GGA-PBEsol gives a neutral Zn vacancy in Ti3ZnO (Cmcm) (30-atom cell) a N(E) within ~0.4 eV of E_F of 0.783 states/eV per atom.
vdW-DF-C09 gives a Co dopant on a Fe site (site 2 of 3) in Hf₆Fe₅Rh (C2/m) (1/10 substitution) a N(E) within ~0.4 eV of E_F of 0.667 states/eV per atom, a spin polarization near the Fermi level of 21.78 %, a net spin magnetization integrated over the cell of 2.812 μB and a maximum spin magnetic moment on a single atom of 0.805 μB.
GGA-PBEsol gives a neutral Si-site vacancy in TaSi₂ (tantalum disilicide) (P3₂12) (supercell of 27 atoms) a N(E) within ~0.4 eV of E_F of 0.303 states/eV per atom.
HSE06 gives a Bi dopant on a Ge site in Ta₄AlGe (I422) (1/4 substitution) a N(E) within ~0.4 eV of E_F of 0.457 states/eV per atom.
r²SCAN gives Zr4RhCo (I422) a N(E) within ~0.4 eV of E_F of 1.123 states/eV per atom.
HISS+SOC predicts that a Hf dopant on a Ti site (site 2 of 2) in Ti₃C₂N (C2/m) (1/15 substitution) has a N(E) within ~0.4 eV of E_F of 0.183 states/eV per atom.
r²SCAN gives Co5NiPt2 (Amm2) a N(E) within ~0.4 eV of E_F of 0.864 states/eV per atom, a spin polarization near the Fermi level of -67.74 %, a maximum spin magnetic moment on a single atom of 2.048 μB and an E_mix (ref. Co₅Pt₃ and Co₅Ni₃, both Cmmm) of 2.763 meV atom⁻¹.
GFN1-xTB (tight binding) predicts that W₃VS₆Se₂ (Imm2) (remark: doubtful: it relaxed to a cell whose proportions differ from the given one's by over 8%) has a N(E) within ~0.4 eV of E_F of 0.477 states/eV per atom.
MN15-L predicts that La substituting for Y (site 1 of 2) in Y3MoC3 (Cmcm) (16.7% La) has a N(E) within ~0.4 eV of E_F of 0.379 states/eV per atom.
r²SCAN gives ScNi6P4 (P-6m2) a N(E) within ~0.4 eV of E_F of 0.496 states/eV per atom.
HISS predicts that neutral interstitial O in Ti₈PdSi₂Sb₄ (C2) (supercell of 30 atoms) has a N(E) within ~0.4 eV of E_F of 0.464 states/eV per atom.
MS-PBEl predicts that neutral Mo on the W site (next to 8 W) in TaW₅Mo₂ (I4/mmm) (supercell of 32 atoms) has a N(E) within ~0.4 eV of E_F of 0.436 states/eV per atom.
GGA-PBEsol predicts that a P dopant on a Te site (next to 4 Ag and 2 Bi) in Ag₃BiTe₄ (C2/m) (1/12 substitution) has a N(E) within ~0.4 eV of E_F of 0.456 states/eV per atom.
rev-vdW-DF2 gives a neutral Au-site vacancy (site 2 of 2) in AuTlSb (Pna2₁) (supercell of 24 atoms) a N(E) within ~0.4 eV of E_F of 0.363 states/eV per atom.
GGA-PBEsol gives PtAg₃Cu₄ (Pmm2) a N(E) within ~0.4 eV of E_F of 0.271 states/eV per atom.
BEEF-vdW gives a Ga dopant on a Sn site (10-fold site) in Pt₂Sn₃ (P6₃/mmc) (x_Ga = 16.7%) a N(E) within ~0.4 eV of E_F of 0.356 states/eV per atom.
r2SCAN+SOC predicts that Ta₄Nb₂C₃ (P31m) has a N(E) within ~0.4 eV of E_F of 0.252 states/eV per atom.
HSE06 gives Ge substituting for In in BaMgPt2In (I-4m2) (1 in 5) a N(E) within ~0.4 eV of E_F of 0.406 states/eV per atom.
In experiments on Ni (Fm-3m), the ordered moment is 0.6 μB (for Ni, reduced to saturation at 0 K). GGA-PBEsol predicts that face-centered cubic nickel has a N(E) within ~0.4 eV of E_F of 1.508 states/eV per atom, a spin polarization near the Fermi level of -65.93 % and a maximum spin magnetic moment on a single atom of 0.637 μB.
BEEF-vdW gives Ga2Mg3Bi3 (Fmmm) (remark: doubtful) a N(E) within ~0.4 eV of E_F of 0.396 states/eV per atom.
r²SCAN predicts that a Pb dopant on a Ge site in MnCoGe (P6₃/mmc) (1/12 substitution) has a N(E) within ~0.4 eV of E_F of 0.460 states/eV per atom, a spin polarization near the Fermi level of -13.57 %, a net spin magnetization integrated over the cell of 52.69 μB and a maximum spin magnetic moment on a single atom of 3.678 μB.
r²SCAN gives a Ge dopant on an Al site (4-fold site) in La₂Pd₄ZnAl₃ (C222) (1/9 substitution) a N(E) within ~0.4 eV of E_F of 0.602 states/eV per atom.
HISS predicts that a neutral Au-on-Nb antisite (next to 14 Nb) in Nb5Au2 (I4/mmm) (35-atom cell) has a N(E) within ~0.4 eV of E_F of 0.596 states/eV per atom.
LDA predicts that gamma-MoC (P-6m2) has a N(E) within ~0.4 eV of E_F of 0.234 states/eV per atom.